DFT results

We ran LAK on Hf3ZrCN3 (Pmm2) (-3% biaxial strain in the (001) plane) and found that its mean density of states in a window of roughly ±0.2 eV centred on EF is 0.249 states/eV per atom.

We ran LAK on cubic MnPdRhSn (F-43m) (at 15 GPa) and found that its mean density of states in a window of roughly ±0.2 eV centred on EF is 0.522 states/eV per atom, its average Fermi velocity is 6.010 10⁵ m/s, its near-EF spin polarization is -26.76 % and its largest local magnetic moment (spin contribution) is 3.986 μ_B.

We ran WC on Al2PSb (R-3m) and found that its mean density of states in a window of roughly ±0.2 eV centred on EF is 0.384 states/eV per atom and its average Fermi velocity is 8.568 10⁵ m/s.

We ran PW91 on h-Al2Ti and found that its mean density of states in a window of roughly ±0.2 eV centred on EF is 0.449 states/eV per atom.

We ran DFT-LDA on CoNiSi4 (R-3m) and found that its mean density of states in a window of roughly ±0.2 eV centred on EF is 0.181 states/eV per atom.

We ran DFT-LDA on trigonal Ge2Pb3Si (P3m1) and found that its mean density of states in a window of roughly ±0.2 eV centred on EF is 0.088 states/eV per atom.

When hexagonal AlCaCd (P-62m) is calculated with r2SCAN meta-GGA, the mean density of states in a window of roughly ±0.2 eV centred on EF is 0.533 states/eV per atom.

When Ba2CdGeO5 (Pmm2) is calculated with LAK, the mean density of states in a window of roughly ±0.2 eV centred on EF is 0.147 states/eV per atom.

We ran r2SCAN meta-GGA on Ta2W3C2N3 (P3m1) (+1% biaxial strain in the (0001) plane) and found that its mean density of states in a window of roughly ±0.2 eV centred on EF is 0.155 states/eV per atom.

When ZrWS4 (P-6m2) is calculated with vdW-DF (remark: doubtful), the mean density of states in a window of roughly ±0.2 eV centred on EF is 0.142 states/eV per atom.

We ran WC on orthorhombic Au2PPbSb (Amm2) (+4.5% biaxial strain in the (001) plane, other dimensions held) and found that its mean density of states in a window of roughly ±0.2 eV centred on EF is 0.461 states/eV per atom.

When unstrained FeLaNi4 (alloy, P6/mmm) is measured, the ordered moment is 2.11 μB (for Fe, 20 K, neutron powder diffraction). We ran GGA-PBEsol on hexagonal FeLaNi4 (P-6m2) (+0.75% biaxial strain in the (0001) plane) and found that its mean density of states in a window of roughly ±0.2 eV centred on EF is 1.008 states/eV per atom, its near-EF spin polarization is -54.89 %, its largest local magnetic moment (spin contribution) is 2.537 μ_B, its E_strained − E_unstrained is 0.835 meV per atom and its mean in-plane normal stress in the tension-positive convention is 1.638 GPa.